formula	space group	case	theory	volume [Å³ per atom]	experiment
Ga2BP3	Imm2	+1.5% biaxial strain in the (001) plane	MACE-MPA-0 (machine-learned potential)	17.8	-
monoclinic NaBiS₂ (sodium bismuth disulfide)	C2/m	-	MACE-MPA-0 (machine-learned potential)	24.5	-
cubic Cu₂NiSn	F4̄3m	pressurized to 10 GPa	r2SCAN meta-GGA	12.7	Cu2NiSn (Fm-3m) at ambient pressure: volume 13.26 Å³/atom (diffraction)
TaNbW2O8	Cmm2	-	DFT (PBEsol)	11.4	-
fluorite-type nickel disilicide	-	-	DFT (PBEsol)	13.1	volume 13.17 Å³/atom (diffraction)
KNbSe3	R3m	-	SevenNet-l3i5+D3(BJ) (machine-learned potential)	27.2	-
monoclinic ordered GeSe₀.₂₅Te₀.₇₅	C2/m	pressurized to 4 GPa	PET-MAD-S 1.6 (machine-learned potential)	23.9	-
rhombohedral ScBi₂FeO₆	R3	(0001) in-plane biaxial strain of +1%	DFT (PBE)	13.8	-
monoclinic ordered CoNiGe₀.₅Si₁.₅	Pm	-	DFT (PBE)	12.4	-
rhombohedral B₅N₄P	R3m	(0001) in-plane biaxial strain of -3%	PET-MAD-S 1.6 (machine-learned potential)	6.5	-
perovskite gadolinium scandium oxide	-	[100] axis strained uniaxially by -1.5%	rigid-ion Morse (force field)	12.6	unstrained GdScO3 (Pnma): volume 12.47 Å³/atom (diffraction)
hexagonal Zr₅Sn₃Se	P6₃/mcm	(0001) in-plane biaxial strain of -0.8%	DFT (PBEsol)	20.8	-
monoclinic SiO₂ (silicon(IV) oxide)	C2	(001) in-plane biaxial strain of -2%	Tersoff (force field)	18.3	unstrained SiO2 (P3121): volume 12.58 Å³/atom (diffraction)
orthorhombic Mg₁₄SnSb	Amm2	(001) in-plane biaxial strain of +2.4%	DFT (PBEsol)	23.3	-
rhombohedral Ti₂O₃ (dititanium trioxide)	R3̄c	-	r2SCAN meta-GGA	10.3	volume 10.44 Å³/atom (diffraction)
rhombohedral ordered ScIn₀.₅Al₀.₅O₃	R3	(0001) in-plane biaxial strain of -1%	DFT (PBEsol)	10.9	-